Simulation summary

With HSE06@PBE, we obtain for the (010) surface of Al5PAs4 [Cm] (8.0 Å film) a calculated minimum direct band gap of 2.097 eV.
Calculations on a (0001) slab of β-silicon nitride (slab thickness = 5.8 Å) with PBEsol+D3(BJ) yield a calculated minimum direct band gap of 2.277 eV. In the lab, bulk Si3N4 (c (cubic), Fd-3m) shows a band gap of 4.8 eV.
Calculations on a (110) slab of chalcopyrite ZGP [I-42d, no. 122] (slab thickness = 3.9 Å) with hybrid DFT (HSE06) yield a calculated minimum direct band gap of 2.074 eV. As measured, bulk ZnGeP2 (I-42d) has a smallest direct gap of 2.34 eV (300 K, reflectance spectra).
Calculations on a (010) slab of GeN2OSi [Cc, no. 9] (slab thickness = 5.7 Å) with HSE06@PBE yield a calculated minimum direct band gap of 3.343 eV.
With PBE0, we obtain for CdCl4Mg [C2/m, no. 12] a calculated minimum direct band gap of 6.254 eV.
With DFT (LDA), we obtain for MoSe2Te2W [Cm, no. 8] a calculated minimum direct band gap of 0.946 eV.
With hybrid DFT (HSE06), we obtain for the (10-10) surface of wurtzite InN [P63mc] (12.3 Å film) a calculated minimum direct band gap of 0.876 eV. Experiment gives bulk InN (wurtzite, P63mc) a band gap of 0.7 eV (298 K, approximate).
With revPBE+D3(BJ), we obtain for Bi2SSeTe [R3m, no. 160] a calculated minimum direct band gap of 0.228 eV.
With DFT (LDA), we obtain for a two-dimensional crystal of MoS4W [Pm, no. 6] (3 layers thick) a calculated minimum direct band gap of 1.548 eV. Experiment gives bulk MoS4W (alloy, P63/mmc) a smallest direct gap of 1.85 eV (photoluminescence).
With PBEsol+D3(BJ), we obtain for the (11-20) surface of GaAlN2 [P3m1] (6.3 Å film) a calculated minimum direct band gap of 2.195 eV.
Calculations on Si2N2O [Cmc21] with HSE06@PBE yield a calculated minimum direct band gap of 6.585 eV.
With DFT (PBEsol), we obtain for a (11-20) slab of AsGaPTl [P3m1, no. 156] (slab thickness = 6.1 Å) a calculated minimum direct band gap of 0.875 eV.
Calculations on a (11-20) slab of caesium oxide [R-3m, no. 166] (slab thickness = 10.7 Å) with DFT (r2SCAN) yield a calculated minimum direct band gap of 0.825 eV. When bulk Cs2O (R-3m) is measured, the smallest direct gap is 2.2 eV (powder, 4.2 K, optical absorption).
With DFT (r2SCAN), we obtain for the (001) surface of strontianite (SrCO3) [Pnma] (12.7 Å film) a calculated minimum direct band gap of 4.437 eV.
Calculations on a (11-20) slab of rhombohedral germanium monoselenide (slab thickness = 7.8 Å) with HSE06@PBE yield a calculated minimum direct band gap of 1.225 eV. Experiment gives bulk GeSe (orthorhombic layered, Pnma) a smallest direct gap of 1.21 eV (300 K, photoreflectance).
With HSEsol, we obtain for a (010) slab of Al3InP2Sb2 [Cm, no. 8] (slab thickness = 10.6 Å) a calculated minimum direct band gap of 1.593 eV.
With optB86b-vdW, we obtain for a (10-10) slab of gallium(III) nitride (slab thickness = 5.5 Å) a calculated minimum direct band gap of 1.907 eV. Experimentally, bulk GaN (wurtzite, P63mc) has a band gap of 3.5 eV.
With hybrid DFT (HSE06), we obtain for rutile titania [P42/mnm, no. 136] a calculated minimum direct band gap of 3.342 eV. Measurements on TiO2 (P42/mnm) find a smallest direct gap of 3.2 eV (rutile).
With vdW-DF-cx, we obtain for a (10-10) slab of magnesium telluride [P63mc, no. 186] (slab thickness = 8.0 Å) a calculated minimum direct band gap of 2.215 eV. Experimentally, bulk MgTe (F-43m) has a band gap of 3.5 eV (quoted in the Experimental column of Table 1).
With HSE06@PBE, we obtain for yttrium tantalate [P21, no. 4] a calculated minimum direct band gap of 5.282 eV. In experiments on YTaO4 (C2/c), the band gap is 5.0 eV (transmittance).
With DFT (PBE), we obtain for a (110)-oriented film of barium sulphide (around 11 angstroms thick, outermost barium swapped out for strontium) a calculated minimum direct band gap of 1.652 eV.
With HSE06@PBE, we obtain for a (001) slab of cerussite (lead carbonate) [Pnma, no. 62] (slab thickness = 12.8 Å) a calculated minimum direct band gap of 5.005 eV. In the lab, bulk PbCO3 (Pnma) shows a band gap of 4.4 eV.
With rev-vdW-DF2, we obtain for a two-dimensional crystal of Hf2S6Sn [C2/m, no. 12] (thickness 1 layer) a calculated minimum direct band gap of 1.601 eV.
Calculations on CsI [Fm-3m] with DFT (PBE) yield a calculated minimum direct band gap of 3.978 eV. Experiment gives CsI (B2 (CsCl type), Pm-3m) a band gap of 6.4 eV (at zero pressure).
With DFT (PBE), we obtain for a (100) slab of Al2AsGa3P4 [Imm2, no. 44] (slab thickness = 5.9 Å) a calculated minimum direct band gap of 0.791 eV.
With PBE0@PBE, we obtain for a (100) slab of silver tetrathiophosphate [Pmn21, no. 31] (slab thickness = 15.1 Å) a calculated minimum direct band gap of 3.455 eV. As measured, bulk Ag3PS4 (Pmn21) has a band gap of 2.43 eV (powder, diffuse reflectance).
Calculations on a (11-20) slab of Ga2InSb3 [P3m1, no. 156] (slab thickness = 4.4 Å) with revPBE+D3 yield a calculated minimum direct band gap of 1.436 eV.
With PBE0@PBE, we obtain for a (001) slab of aluminium tantalate [C2/m, no. 12] (slab thickness = 12.4 Å) a calculated minimum direct band gap of 6.647 eV.
With DFT (r2SCAN), we obtain for rhombohedral AlBiO3 a calculated minimum direct band gap of 3.529 eV.
Calculations on zirconium orthosilicate [I41/amd, no. 141] with HSE06@PBE yield a calculated minimum direct band gap of 7.222 eV.
Calculations on a (11-20) slab of As5Ga2In3 [R3m, no. 160] (slab thickness = 4.2 Å) with HSE06+D4 yield a calculated minimum direct band gap of 2.414 eV.
With DFT (PBE), we obtain for a (001) slab of pyrite-type osmium diselenide (slab thickness = 11.9 Å) a calculated minimum direct band gap of 0.150 eV.